Crystal & Space group & Case & Functional & Volume per atom [Å^3/atom] & lab value \\
\hline
skutterudite Ru$_{4}$PrAs$_{12}$ & - & - & r2SCAN & 18 & - \\
triclinic TiZn$_{12}$Si$_{5}$O$_{24}$ & P1 & - & r2SCANh & 13 & - \\
monoclinic Ba$_{2}$MgAs$_{2}$O$_{8}$ & P2$_{1}$/c & - & SCAN & 16 & - \\
monoclinic Zr$_{3}$C$_{2}$ & C2/m & nonmagnetic calculation & r2SCAN & 16 & - \\
orthorhombic CuPd$_{2}$Zr & Pmmn & - & r2SCAN & 16 & - \\
Sr9Sn3O2 & P-3m1 & - & r2SCAN & 31 & - \\
orthorhombic Bi$_{2}$PdCs$_{2}$ & Cmcm & - & r2SCAN+rVV10 & 40 & - \\
tetragonal V$_{6}$Zr$_{2}$Sb$_{9}$ & P4/nmm & - & r2SCAN & 21 & - \\
tetragonal InTe & I4/mcm & - & r2SCAN+rVV10 & 32 & InTe (Fm-3m): volume 29.22 Å³/atom (diffraction) \\
monoclinic MoNbSr$_{2}$O$_{6}$ & C2/m & - & r2SCAN+U & 13 & - \\
gallium(III) arsenide & - & - & r2SCAN+rVV10 & 22 & volume 22.59 Å³/atom (diffraction) \\
hexagonal AuCeSb & P6$_{3}$/mmc & - & r2SCAN & 26 & volume 25.56 Å³/atom (295 K, diffraction) \\
Cu2CdSiSe3S & Cm & - & HSEsol & 21 & - \\
rhombohedral yttrium monochloride & R-3m & - & r2SCAN+rVV10 & 28 & - \\
monoclinic thulium carbodiimide & C2/m & - & r2SCAN+rVV10 & 12 & - \\
tetragonal GaFe$_{4}$ & I4/m & - & r2SCAN & 12 & - \\
hexagonal ordered Mg$_{0.9375}$Cd$_{0.0625}$ & P-6m2 & - & r2SCAN & 22 & - \\
tetragonal Pr$_{2}$CaTe$_{4}$ & I-42d & - & r2SCAN+rVV10 & 31 & - \\
monoclinic Sc$_{4}$La$_{4}$BO$_{11}$ & C2/m & - & r2SCAN & 14 & - \\
stannite-type copper magnesium tin sulfide & - & - & r2SCANh & 21 & - \\
BaTi2Ir2 & I4/mmm & - & r2SCAN & 21 & - \\
tetragonal Hf$_{4}$N$_{5}$ & I4/m & - & r2SCAN+rVV10 & 12 & - \\
orthorhombic IrYSi & Pnma & - & LDA & 17 & - \\
tetragonal AlInBaTe$_{4}$ & P4/nbm & - & r2SCAN+rVV10 & 37 & - \\